[rigid-ion Morse (force field)] Ba2SrTi3O9 [Cmmm], at 20 GPa: volume = 11 Å³/atom
[DFT (PBEsol)] GeSi5N8 [I-4]: lowest optical phonon at the zone centre (negative if imaginary) = 217.8 cm⁻¹, mean electronic relative permittivity = 4.901, long-wavelength refractive index (mean over directions) = 2.214, birefringence (extraordinary less ordinary index) = 0.001
[DFT (PBE)] Hf₃IrSi₄ (hafnium iridium silicide) [Pm, monoclinic]: density of states within about 0.2 eV of the Fermi level = 0.378 states/eV per atom
[HSE06@PBE] 1T-stannic selenide: calculated band gap = 0.9 eV; vs lab value: band gap = 1.0 eV (1T layered hexagonal (trigonal), optical absorption)
[DFT (PBE)] BeSO₄ (anhydrous beryllium sulfate) [F4̄3m, cubic]: volume = 15 Å³/atom; vs lab value: BeSO4 (I-4): volume = 11.59 Å³/atom (diffraction)
[hybrid DFT (HSE06)] Ba₂TiSnO₆ (barium titanium tin oxide) [Fm3̄m, cubic]: calculated smallest direct gap = 4.345 eV
[DFT (PBE)] ScBN2 [Cm], -2% biaxial strain in the (001) plane: energy relative to the unstrained cell = 7.515 meV/atom, mean in-plane stress, positive in tension = -6.132 GPa
[PBE+D3(BJ)] Ga₂B₂N₃Sb [Pmm2, orthorhombic]: density of states within about 0.2 eV of the Fermi level = 0.128 states/eV per atom